Computed values

Formula	Space group	Case	Functional	Remark	Volume per atom [Å^3/atom]	measured
Ti<sub>2</sub>WAl<sub>5</sub>	Pmmm	-	MACE-MPA-0 (machine-learned potential)	-	16	-
Pb<sub>4</sub>S<sub>3</sub>Se	Pmmn	-	PBEsol	-	32	-
Ti2CSi	Imm2	-	HSE03	-	12	-
Pt<sub>2</sub>SnPdSe<sub>8</sub>	P-1	-	r²SCAN+D3(BJ)	-	22	-
Pt<sub>3</sub>Cd	Cmmm	-	rev-vdW-DF2	-	16	-
Ti<sub>2</sub>Zr<sub>2</sub>GeSi	P4mm	-	MACE-MPA-0 (machine-learned potential)	-	18	-
Ga<sub>2</sub>SbTe<sub>4</sub>	I4/m	-	PET-OMAD-S (machine-learned potential)	-	30	-
LaRu<sub>2</sub>AsP	I4mm	-	SevenNet-0 (machine-learned potential)	-	19	-
InAuCu<sub>2</sub>Sn<sub>8</sub>	I4/mmm	-	MACE-MPA-0 (machine-learned potential)	-	26	-
1T-TaS<sub>2</sub>	-	-	sX-LDA	-	18	TaS2 (Fmm2): volume = 35.06 Å³/atom (diffraction)
Ga<sub>8</sub>P<sub>7</sub>As	F-43m	-	PET-MAD-S 1.6+D3(BJ) (machine-learned potential)	-	20	-
MoPd2	Immm	-	HSE06	-	15	-
HfPd6In	P4/mmm	-	PBEsol	-	16	-
Zr<sub>2</sub>CO	R-3m	[0001] axis strained uniaxially by +1%	r²SCAN+SOC	-	13	-
Zn<sub>2</sub>CdTeO<sub>6</sub>	R3	-	SevenNet-l3i5+D3(BJ) (machine-learned potential)	-	12	-
Ra<sub>4</sub>As<sub>3</sub>PH<sub>4</sub>	R3m	-	r2SCAN	-	28	-
Ta<sub>2</sub>V<sub>3</sub>W	R-3m	-	SevenNet-0 (machine-learned potential)	-	16	-
NaGaO<sub>2</sub>	I-42d	-	LDA	-	12	NaGaO2 (Pna21): volume = 13.12 Å³/atom (diffraction)
Pb<sub>5</sub>Se<sub>3</sub>Te<sub>2</sub>	Immm	-	GFN1-xTB (tight binding)	-	28	-
Ba<sub>3</sub>CaH<sub>4</sub>N<sub>4</sub>	I4mm	-	r2SCAN	-	16	-
Ba3V2O8	R-3m	+1.5% uniaxial strain along [1-100]	r2SCAN	-	16	unstrained Ba3V2O8 (R-3m): volume = 15.70 Å³/atom (diffraction)
BaSr<sub>2</sub>NiO<sub>4</sub>	C2/c	-	r2SCAN	-	16	-
TiVMo2O6	R3	-	r²SCAN+D3(BJ)-ATM	doubtful	11	-
TiIr	Cmmm	-	HSE06	-	15	TiIr (P4/mmm): volume = 15.21 Å³/atom (diffraction)
Heusler ZrCu<sub>2</sub>In	-	-	WC	-	16	volume = 16.15 Å³/atom (diffraction)
beta-cristobalite SiO2	I-42d	-2% uniaxial strain along [110]	mBEEF	-	15	unstrained SiO2 (P3221): volume = 12.55 Å³/atom (diffraction)
Ca<sub>2</sub>Ag<sub>3</sub>Au	R-3m	-	vdW-DF-C09	-	21	-
Au<sub>4</sub>AgSn<sub>3</sub>	Pmm2	[001] axis strained uniaxially by +1%	PET-OMat-S (machine-learned potential)	-	23	-
MgRh5	P-62m	+2% biaxial strain in the (0001) plane	N12	-	14	-
Nb<sub>2</sub>MoCo	P4/mmm	[001] axis strained uniaxially by +1.2%	SevenNet-l3i5 (machine-learned potential)	-	16	-
Ga4SiGeSe2	I-4	-	HSE06	-	24	-
In2PAs	P3m1	-	PBEsol	-	27	-